Calculated properties

DFT-LDA gives Cd3S2Te4Zn3 in P3m1, trigonal (+3.38% [1-100]/[0001] shear strain) a strain energy of 1.497 meV/atom and a shearing stress (τ) of 0.523 GPa.
r²SCAN+SOC predicts that Sb2TiV5 in P-4m2, tetragonal has a ΔEf of -0.28 eV/atom.
r²SCAN+rVV10 predicts that alpha-MoTe2 (uniaxial strain ε = +1% along [11-20]) has an average volume per atom of 25.9 Å³/atom. Experimentally, unstrained MoTe2 (P63/mmc) has a volume of 24.96 Å³/atom (diffraction).
PET-MAD-S 1.6+D3(BJ) (machine-learned potential) predicts that Cd2F6Sr in P-31m, trigonal (remark: without LO-TO splitting) has an ω_max(Γ) of 418 cm⁻¹.
r2SCAN meta-GGA gives SrCaSn4Se6 in C2/m an average volume per atom of 28.2 Å³/atom.
DFT-LDA gives orthorhombic CaF2 a lowest zone-center optical phonon frequency (negative if imaginary) of 91.59 cm⁻¹.
GGA-PBEsol gives Ga3GdO6 in R3, rhombohedral (uniaxial strain ε = +2.4% along [0001]) a lowest zone-center optical phonon frequency (negative if imaginary) of 124.0 cm⁻¹.
PET-MAD-S 1.6 (machine-learned potential) predicts that SSe2TeZn4 in P-4m2, tetragonal has a lowest zone-center optical phonon frequency (negative if imaginary) of 57.35 cm⁻¹, a mean phonon thermal conductivity κph at a temperature of 300 K of 12.75 W/m-K, a lattice contribution to the thermal conductivity normal to the c axis at 300 K of 14.02 W/m-K, a c-axis lattice thermal conductivity at 300 K of 10.20 W/m-K and an orientation-averaged phonon thermal conductivity at 300 K for isotopically pure material of 13.31 W/m-K.
MACE-MPA-0 (machine-learned potential) predicts that SSb3Sc4 in Cmmm, orthorhombic (lattice fixed to that of Sc4As3S) (remark: without LO-TO splitting) has an ω_max(Γ) of 337 cm⁻¹.
HSE06+D3 gives SSeW in P-6m2, hexagonal a calculated VBM–CBM gap of 1.30 eV. When SSeW (P3m1) is measured, the optical gap is 1.84 eV (film, 1 layer, photoluminescence band centre).
r²SCAN+D3(BJ)-ATM gives Ca3O4Sr in Pm-3m, cubic an average volume per atom of 14.6 Å³/atom.
PET-OMat-S (machine-learned potential) predicts that Sr2MnO2Cl2 in I4/mmm (+0.8% uniaxial strain along [001]) has a lowest zone-center optical phonon frequency (negative if imaginary) of 80.08 cm⁻¹.